r2SCAN meta-GGA gives an isolated sheet of Re1 S4 Ti1 a mean nearest-neighbour distance of 2.386 Å, a vertical distance between the top and bottom atoms of 3.065 Å, a b-axis lattice constant of 5.644 Å and an avg. NN distance at the Ti site (6 neighbors) of 2.421 Å. DFT (PBEsol) gives Ba1 O6 Rh1 Ta1 (P312, trigonal) a lattice parameter a of 5.260 Å, a lattice constant c of 5.689 Å, a density of 6.300 g/cc and a mean nearest-neighbour distance of 2.038 Å. PBEsol+DMFT gives Mo1 N2 Ta3 (P-3m1, trigonal) (P-3m1 order with 12% unlike pairs) a largest screened d-shell local moment in the paramagnetic phase of 0.156 Bohr magnetons, a largest instantaneous d-shell magnetic moment of 1.781 Bohr magnetons and a mass enhancement m*/m of 1.065. Measurements on GeTe (amorphous) at ambient pressure find an optical gap of 0.5 eV (300 K, photon energy where absorption coefficient is 100 cm-1, optical absorption). r2SCAN meta-GGA predicts that cubic GeTe (Fm-3m, cubic) (at 2 GPa) (remark: doubtful: the gap is so narrow that the bands may be crossed or inverted) has a theoretical band gap of 0.0 eV. HSE06 hybrid DFT predicts that Be1 Hg2 Se1 Te2 (Imm2, orthorhombic) has a theoretical band gap of 0.8 eV. DFT (PBEsol) gives Sn3Zn3Se5Te (P3m1) a density of 5.076 g/cc, a mean nearest-neighbour distance of 2.589 Å, a lattice parameter a of 4.067 Å, a lattice constant c of 24.54 Å and an avg. NN distance at the Sn site (4 neighbors) of 2.916 Å. LAK predicts that C2 Hf3 (P4/mbm, tetragonal) (on the lattice of Hf3B2) has a near-Fermi-level density of states (DOS, window half-width ≈ 0.2 eV) of 0.636 states/eV per atom. HSE06 hybrid DFT gives Co1 Nb1 Ru1 Ti1 (F-43m, cubic) (remark: not the ground state) a total magnetic moment per atom of 0.5 μB per atom. DFT-LDA gives Co2 Fe1 Ni4 Pd1 (P-4m2, tetragonal) (remark: doubtful: it includes the strain energy of another functional's geometry) a ΔHf of 0.0 eV atom⁻¹. DFT (PBEsol) gives As3 P1 Y4 (Pm-3m, cubic) a longitudinal sound speed in the polycrystalline material of 5.432 km s⁻¹, an aggregate shear-wave velocity VS of 3.232 km s⁻¹ and a θD from elastic constants of 373.0 K. Experimentally, Co1 Ge1 Mn1 (P63/mmc) has an ordered moment of 2.4 μB (hexagonal Ni2In-type, for Mn, NMR). HISS predicts that Co1 Ge1 Mn1 (P6_3/mmc, hexagonal) has a near-Fermi-level density of states (DOS, window half-width ≈ 0.2 eV) of 0.213 states/eV per atom, a spin polarization near the Fermi level of -5.16 % and a largest on-site spin moment of 3.892 Bohr magnetons. HSE12 gives RbK2Yb3S6 (C2/m) an atomic volume of 27 Å³ per atom. DFT-LDA gives C3 Ge5 Si4 (Pm, monoclinic) a near-Fermi-level density of states (DOS, window half-width ≈ 0.4 eV) of 0.095 states/eV per atom. DFT (PBEsol) gives C3 Ga6 N2 (R-3m, rhombohedral) an atomic volume of 12 Å³ per atom. r2SCAN-L predicts that Al3 Co1 Mn2 (P4/mmm, tetragonal) (-3% biaxial strain in the (001) plane) has a near-Fermi-level density of states (DOS, window half-width ≈ 0.2 eV) of 0.404 states/eV per atom, a spin polarization near the Fermi level of -18.29 % and a largest on-site spin moment of 2.459 Bohr magnetons. MS2 predicts that In3AlN3Sb (P3m1) has a near-Fermi-level density of states (DOS, window half-width ≈ 0.2 eV) of 0.184 states/eV per atom. r2SCAN meta-GGA predicts that Hg1 Sn1 Sr2 (P4/mmm, tetragonal) (P4/mmm order with 33% unlike pairs) (remark: doubtful) has an energy relative to the ordered Fm-3m structure of 88.24 meV per atom. HSE06 hybrid DFT gives Cr1 S2 (C2/m, monoclinic) (on the lattice of TiS2) a total magnetic moment per atom of 0.7 μB per atom. r2SCAN meta-GGA predicts that C8 Cr1 Ta4 W1 Zr2 (P-1, triclinic) (+1.5% biaxial strain in the (001) plane) has a total magnetic moment per atom of 0.1 μB per atom. HSE06 hybrid DFT gives In4Al2P5As (P3m1) (-0.8% biaxial strain in the (0001) plane) an effective mass of electrons of 0.12 m₀. DFT (PBEsol) predicts that S4 Se1 Sn5 (I4/m, tetragonal) has a bulk modulus of 60 GPa. MACE-MPA-0 (machine-learned potential) gives C1 Ge3 Si1 (Imm2, orthorhombic) a frequency of the lowest Γ-point optical mode (negative values denote imaginary frequencies) of 68.24 cm-1. r2SCAN meta-GGA gives Au2 Ba1 S3 Se1 Si1 (C2, monoclinic) (C2 order with 40% unlike pairs) a ΔHf of -1.0 eV atom⁻¹. HSE06 hybrid DFT predicts that Co2 Ni2 Pt5 Ru1 (P2/m, monoclinic) (remark: doubtful) has a ΔHf of -0.3 eV atom⁻¹.